{"formula": "titanium nitride", "sg": "P63/mmc", "case": "at 1.5 GPa", "xc": "GGA-PBEsol", "atomic volume [Å^3/atom]": 10, "experimental value": "TiN (Fm-3m) at ambient pressure: volume = 9.51 Å³/atom (diffraction)"}
{"formula": "VPt2SSe5", "sg": "P3m1", "case": "in the ferromagnetic phase", "xc": "rVV10", "atomic volume [Å^3/atom]": 21}
{"formula": "Au12Zn3Cu", "sg": "Im-3m", "case": "-1.2% biaxial strain in the (001) plane", "xc": "GGA-PBEsol", "atomic volume [Å^3/atom]": 16}
{"formula": "Ni12AlAgCu2", "sg": "P-1", "xc": "GGA-PBEsol", "atomic volume [Å^3/atom]": 11}
{"formula": "HfZr2CoNi2Al3", "sg": "Amm2", "case": "+2% equibiaxial strain in (001)", "xc": "r²SCAN", "atomic volume [Å^3/atom]": 16}
{"formula": "Ag2CdSiS3Te", "sg": "P1", "xc": "r²SCAN", "atomic volume [Å^3/atom]": 24}
{"formula": "AsTaO4", "sg": "P-4m2", "xc": "r²SCAN", "atomic volume [Å^3/atom]": 11}
{"formula": "PbCd3S4", "sg": "Pm", "xc": "TM", "remark": "doubtful: it relaxed to a cell whose proportions differ from the given one's by over 8%", "atomic volume [Å^3/atom]": 26}
{"formula": "LaTiNbO6", "sg": "P-31c", "xc": "SevenNet-l3i5 (machine-learned potential)", "atomic volume [Å^3/atom]": 14}
{"formula": "Mg4IrPtIn2", "sg": "P-6m2", "xc": "MACE-MPA-0 (machine-learned potential)", "atomic volume [Å^3/atom]": 20}
{"formula": "NiAs-type IrSn", "sg": "P63/mmc", "case": "+0.75% equibiaxial strain in (11-20)", "xc": "r²SCAN", "atomic volume [Å^3/atom]": 20, "experimental value": "unstrained IrSn (P63/mmc): volume = 19.05 Å³/atom (diffraction)"}
{"formula": "CCl3F3Si", "sg": "C2/m", "case": "at 3 GPa", "xc": "PET-MAD-S 1.6+D3(BJ) (machine-learned potential)", "atomic volume [Å^3/atom]": 17, "experimental value": "CCl3F3Si (C2/m) at ambient pressure: volume = 21.24 Å³/atom (diffraction)"}